formula & space group & system & method & remark & result & observed \\
\hline
stibivanite (Sb$_{2}$VO$_{5}$) & C2/c, No. 15 & ↑↓↑↓ spin stacking of (001) planes & HSE06 & - & calculated electronic band gap 3.5 eV & - \\
YZr$_{2}$Co$_{3}$ & P4/mmm, No. 123 & - & MS2 & doubtful: it includes the strain energy of another functional's geometry & enthalpy of formation -0.4 eV per atom & - \\
Hg$_{3}$Zn$_{5}$S$_{7}$Se & P3m1, No. 156 & - & HSE06 & - & a-axis lattice constant 3.978 Å; unit-cell edge length c 26.32 Å; theoretical density 5.673 g/cc; mean distance to the closest neighbouring atom 2.407 Å & - \\
Mg3TeSe2 & Immm & +2% biaxial strain in the (010) plane, other dimensions held & HSE06 & - & calculated electronic band gap 1.5 eV & - \\
Bi$_{3}$SbSe$_{2}$Te$_{4}$ & Pm, No. 6 & - & r2SCAN+D3(BJ) & - & a-axis lattice constant 7.412 Å; unit-cell parameter b 4.274 Å; unit-cell edge length c 10.55 Å; theoretical density 7.244 g/cc; mean distance to the closest neighbouring atom 3.012 Å; ∠(a, c) of the conventional cell 103.5 ° & - \\
Al$_{7}$P$_{4}$Sb$_{3}$ & R3, No. 146 & (11-20) in-plane biaxial strain of -3%, no out-of-plane cell relaxation & SG4 & - & hole effective mass (harmonic mean over directions) 0.327 m_e & - \\
RuPN & Cm, No. 8 & - & PET-OMat-S (machine-learned potential) & - & polycrystalline shear modulus in the Voigt-Reuss-Hill approximation 143.4 GPa; Hill-averaged Young's modulus 355.9 GPa; ω$_{max}$(Γ) of the simulation cell 740.8 cm⁻¹; ΔE vs. Pmn21 order 50.92 meV per atom; Poisson's ratio (Voigt–Reuss–Hill average) 0.241; polycrystalline longitudinal elastic wave velocity v$_{l}$ 7.795 km s⁻¹ & - \\
TaAuGa$_{2}$ & P4/mmm, No. 123 & - & HSE06 & - & N(E) within ~0.2 eV of E$_{F}$ 0.227 states/eV per atom; mean carrier speed at the Fermi energy 7.407 10⁵ m/s & - \\
LiTaTe2 & P63/mmc & - & WC & - & Debye temperature Θ$_{D}$ from the average sound velocity 253.2 K & - \\
Ti$_{3}$In$_{5}$ & Pmmm, No. 47 & - & PET-OMat-S (machine-learned potential) & - & polycrystalline shear modulus in the Voigt-Reuss-Hill approximation 39.05 GPa; Hill-averaged Young's modulus 101.1 GPa; Poisson's ratio (Voigt–Reuss–Hill average) 0.295; polycrystalline longitudinal elastic wave velocity v$_{l}$ 4.283 km s⁻¹; polycrystalline transverse sound velocity 2.311 km s⁻¹; Debye temperature Θ$_{D}$ from the average sound velocity 281.2 K & - \\
Ni$_{6}$GaAl$_{5}$ & Cmmm, No. 65 & - & vdW-DF3-opt1 & - & N(E) within ~0.4 eV of E$_{F}$ 0.435 states/eV per atom & - \\
RhPdAs & P4/nmm, No. 129 & - & PBEsol & - & enthalpy of formation -0.5 eV per atom & - \\
LiYbAu$_{2}$P$_{2}$ & P-3m1, No. 164 & - & PBEsol & doubtful: two programs disagree under PBEsol & N(E) within ~0.2 eV of E$_{F}$ 1.158 states/eV per atom & - \\
SmO$_{2}$ & C2/m, No. 12 & - & mTASK & - & magnetic moment per atom 1.7 μ_B/atom & - \\
TiBr$_{2}$Cl & Amm2, No. 38 & +0.5% biaxial strain parallel to (100) & rev-vdW-DF2 & - & elastic strain energy 0.030 meV per atom; average in-plane normal stress (+ tensile, − compressive) 0.130 GPa & - \\
ordered CrS$_{1.5}$Se$_{0.5}$ & P3m1, No. 156 & - & r2SCAN+D3(BJ) & - & enthalpy of formation -0.6 eV per atom & - \\
C$_{10}$H$_{4}$N$_{4}$S$_{4}$ & P2$_{1}$/c, No. 14 & - & DD-RSH-CAM & - & calculated lowest direct band-gap energy E$_{dir}$ 3.533 eV & optical gap 2.61 eV (powder, diffuse reflectance) \\
BaPtNiAl$_{5}$ & Imm2, No. 44 & - & PET-OMat-S (machine-learned potential) & - & min. optical phonon freq. at Γ (imag. as negative) 50.94 cm⁻¹ & - \\
Mg$_{4}$CdZnS$_{6}$ & P2/m, No. 10 & under 8 GPa & HSE06 & - & atomic volume 16 Å³ per atom & - \\
AgAlZrTe$_{4}$ & I-4, No. 82 & - & HSE06 & - & calculated electronic band gap 1.6 eV & - \\
Ba$_{3}$RuO$_{5}$ & Immm, No. 71 & - & vdW-DF-C09 & - & magnetic moment per atom 0.1 μ_B/atom & - \\
Ti & P6/mmm & +1% uniaxial strain along [0001], other dimensions held & HSE06 & - & mean carrier speed at the Fermi energy 2.319 10⁵ m/s; elastic strain energy 1.684 meV per atom; uniaxial stress (tension positive) 3.053 GPa & - \\
MgZn$_{4}$SSe$_{4}$ & R3m, No. 160 & - & PBEsol & - & hole effective mass (harmonic mean over directions) 0.310 m_e & - \\
TiReCo$_{4}$ & F-43m, No. 216 & - & TPSS & - & magnetic moment per atom 1.0 μ_B/atom & - \\